DFT results

Calculations on Li2NiHfS4 (No. 10) with PBEsol yield an atomic volume of 16.4 A^3/atom.

With PET-MAD-S 1.6 (machine-learned potential), we obtain for 18R-ZnS (R3m) an atomic volume of 19.6 A^3/atom. As measured, ZnS (10-layer polytype, P63mc) has a volume of 19.76 Å³/atom (diffraction).

Calculations on akimotoite (magnesium metasilicate) (No. 148) with PBE (remark: doubtful: it includes the strain energy of another functional's geometry) yield a ΔH_f of -2.68 eV per atom. As measured, MgSiO3 (R-3) has a formation enthalpy of -1486.6 kJ/mol, or -3.0815 eV/atom (ilmenite, 298.15 K).

Calculations on MnFe2CuGe2 (No. 156) with PBEsol yield an atomic volume of 12.0 A^3/atom.

Calculations on CrN (P-6m2) with PBE yield an atomic volume of 8.1 A^3/atom. When CrN (Fm-3m) is measured, the volume is 8.92 Å³/atom (diffraction).

With PBE, we obtain for Nb2VN3 (P-6m2) an atomic volume of 10.2 A^3/atom.

Calculations on ordered In0.75Ga0.25Se0.75S0.25 (No. 156) (biaxial ε_∥ = +1.5%, (0001) plane) with PBE+D3(BJ) (remark: doubtful: the gap is so narrow that the bands may be inverted) yield an electron effective mass m* of 0.06 m_e.

Calculations on Ru2RhCo (No. 25) with PBEsol yield a magnetic moment of 0.00 Bohr magnetons per atom.

Calculations on SrMnPt (No. 74) with PBEsol (remark: not the ground state) yield a magnetic moment of 1.24 Bohr magnetons per atom.

Calculations on Mn3Ni3SbP2 (No. 174) (biaxial ε_∥ = +2.4%, (0001) plane) with LDA yield a magnetic moment of 0.73 Bohr magnetons per atom.

With PET-OMAD-S (machine-learned potential), we obtain for ordered SnS0.5Se0.5 (No. 166) (38% unlike-species pairs, R-3m ordering) an atomic volume of 24.9 A^3/atom.

Calculations on cubic cesium lead bromide with revPBE+SOC yield an orientationally averaged effective hole mass (harmonic average) of 0.167 m_e. In experiments on CsPbBr3 (Pnma), the hole mass is 0.26 m_e (angle-resolved photoelectron spectroscopy).